{"formula": "wolframite-type magnesium molybdate", "case": "-2.4% (001) biaxial strain", "measured": "unstrained MgMoO4 (C2/m): refractive index 1.84 (powder, at 589 nm, greatest principal value, grain immersion in white light)", "xc": "r2SCAN", "lowest optical phonon frequency at Γ (imaginary shown as negative) [1/cm]": 113.4, "direction-averaged optical dielectric constant": 4.609, "long-wavelength refractive index n∞ averaged over polarisation directions": 2.147}
{"formula": "tetragonal Al5 Ca1 Rh1", "sg": "P4/mmm", "xc": "r2SCAN", "theoretical electronic band gap [eV]": 0.00}
{"formula": "Au2ZnGa2", "sg": "P-3m1", "xc": "HSE06", "V/N [Å^3/atom]": 18.0}
{"formula": "trigonal F6 Mg1 Zn2", "sg": "P-31m", "xc": "vdW-DF-cx", "bulk modulus B0 [GPa]": 97}
{"formula": "WMo2S5Te", "sg": "P3m1", "xc": "r²SCAN+D3(BJ)", "V/N [Å^3/atom]": 19.0}
{"formula": "tetragonal Mo1 Pt2", "sg": "I4/mmm", "xc": "rev-vdW-DF2", "remark": "without LO-TO splitting", "highest phonon wavenumber at q = 0 (without LO–TO splitting) [1/cm]": 170}
{"formula": "MnFeIn2", "sg": "P4/mmm", "xc": "HSE06", "remark": "doubtful: it relaxed to a cell whose proportions differ from the given one's by over 8%", "magnetic moment [μB per atom]": 1.68}
{"formula": "orthorhombic Cs2 K1 Na3 Rb2 S4", "sg": "Fmm2", "xc": "r2SCAN", "mass per unit volume [g cm⁻³]": 3.034, "avg. NN distance rNN [Å]": 3.052, "lattice constant a [Å]": 9.719, "b-axis length [Å]": 9.737, "cell length c [Å]": 15.57, "average nearest-neighbor distance around Na (CN = 4) [Å]": 2.876}
{"formula": "tetragonal Au2 Nb3", "sg": "I4/mmm", "case": "uniaxial [100] strain of +3%, laterally clamped", "xc": "HSE06", "density of states within about 0.2 eV of the Fermi energy [states/eV per atom]": 0.527, "E(ε) − E(0) [meV per atom]": 12.77, "uniaxial stress (+ tensile, − compressive) [GPa]": 7.457}
{"formula": "triclinic Se5 Ta1 V1", "sg": "P-1", "xc": "vdW-DF-C09", "formation enthalpy [eV/atom]": -0.51}
{"formula": "monoclinic zirconium molybdate", "sg": "C2/c", "case": "uniaxial strain ∥ [100]: -2%", "xc": "HSE06", "theoretical electronic band gap [eV]": 4.37}
{"formula": "cubic Mn4 Ru1 Ta1", "sg": "F-43m", "case": "+2% (111) biaxial strain", "xc": "HISS", "V/N [Å^3/atom]": 12.3}
{"formula": "tetragonal Ag5 Hf1", "sg": "P4/mmm", "case": "+1% (001) biaxial strain", "xc": "r2SCAN", "V/N [Å^3/atom]": 18.1}
{"formula": "monoclinic F1 S1 Sr1", "sg": "C2/m", "xc": "r2SCAN", "hole eff. mass (directional harmonic avg.) [mₑ]": 1.807}
{"formula": "trigonal Pb5 Se6 Sn1", "sg": "P-31m", "xc": "PET-OMat-S (machine-learned potential)", "lowest optical phonon frequency at Γ (imaginary shown as negative) [1/cm]": -51.65}
{"formula": "orthorhombic Pd1 Rb2 Se2", "sg": "Immm", "xc": "r2SCAN", "static k value": 8.9}
{"formula": "tetragonal Al3 Nb1 Ni2", "sg": "P4/mmm", "xc": "PBEsol", "ρ0λ within the basal plane [10⁻¹⁶ Ω m²]": 12.17, "ρλ product along [001] [10⁻¹⁶ Ω m²]": 12.03, "Poisson's ratio νH in the Hill approximation": 0.283, "aggregate compressional wave velocity VP [km s⁻¹]": 6.767, "speed of sound (shear waves, polycrystal) [km s⁻¹]": 3.724, "elastic-constant Debye temperature TD [K]": 522.4}
{"formula": "monoclinic O4 Te1 Zn1", "sg": "P2/c", "case": "+2.4% (010) biaxial strain", "xc": "r2SCAN", "V/N [Å^3/atom]": 11.4}
{"formula": "orthorhombic Al3 Co4 Ge1", "sg": "Pmmm", "xc": "PET-OMat-S (machine-learned potential)", "V/N [Å^3/atom]": 11.7}
{"formula": "Cu3AsS4", "sg": "P-43m", "case": "+1% biaxial strain in the (111) plane", "xc": "PET-MAD-S 1.6 (machine-learned potential)", "remark": "without LO-TO splitting", "highest phonon wavenumber at q = 0 (without LO–TO splitting) [1/cm]": 315}
{"formula": "trigonal Bi1 N1 O1 Th2", "sg": "P3m1", "xc": "HISS", "theoretical electronic band gap [eV]": 0.00}
{"formula": "rhombohedral Al1 As7 Ga3 In3", "sg": "R3m", "case": "using the In3Ga3AlP7 cell parameters", "xc": "r2SCAN", "avg. NN distance rNN [Å]": 2.406, "As-site bond length averaged over the 4 nearest neighbours [Å]": 2.451}
{"formula": "monoclinic Al1 Cd4 In1 Si2 Sr2", "sg": "C2", "case": "pressure: 1 GPa", "xc": "HISS", "V/N [Å^3/atom]": 23.4}
{"formula": "tetragonal Br1 Cl1 O2 Y2", "sg": "P4mm", "xc": "MACE-MPA-0 (machine-learned potential)", "remark": "doubtful: it relaxed to a cell whose proportions differ from the given one's by over 8%", "second-order elastic constant C44 [GPa]": 9.42, "Poisson's ratio νH in the Hill approximation": 0.227, "aggregate compressional wave velocity VP [km s⁻¹]": 3.789, "speed of sound (shear waves, polycrystal) [km s⁻¹]": 2.251, "elastic-constant Debye temperature TD [K]": 269.7}
{"formula": "GeS2", "sg": "P42/nmc", "measured": "GeS2 (phase not stated): band gap 3.4 eV", "xc": "r²SCAN+rVV10", "theoretical electronic band gap [eV]": 1.53}
{"formula": "trigonal B1 Ga3 N2 P2", "sg": "P3m1", "case": "using the Al3BN2P2 cell parameters", "xc": "HSE06", "density of states within about 0.2 eV of the Fermi energy [states/eV per atom]": 0.035}
{"formula": "tetragonal Ga2Te5 (digallium pentatelluride)", "sg": "I4/m", "xc": "PBEsol+D3(BJ)-ATM", "formation enthalpy [eV/atom]": -0.19}
{"formula": "rhombohedral Cr1 Mo3 Ta1 Zr1", "sg": "R3m", "xc": "r²SCAN+rVV10", "theoretical electronic band gap [eV]": 0.00}
{"formula": "monoclinic Ge8 Hf2 Lu1 Sc1", "sg": "Cm", "xc": "r2SCAN", "V/N [Å^3/atom]": 18.4}
{"formula": "cubic Co1 Ga1 Os1 Ti1", "sg": "F-43m", "case": "using the TiFeCoGa cell parameters", "xc": "WC", "magnetic moment [μB per atom]": 0.00}
{"formula": "tetragonal C2 Cr2 Sr1", "sg": "I4/mmm", "xc": "optB88-vdW", "density of states within about 0.2 eV of the Fermi energy [states/eV per atom]": 0.831, "spin polarization around the Fermi energy [%]": -6.34, "largest local magnetic moment (spin contribution) [μ_B]": 0.339}
{"formula": "tetragonal B2 Mg1 N4 Si1", "sg": "I-42m", "xc": "r2SCAN", "formation enthalpy [eV/atom]": -0.90}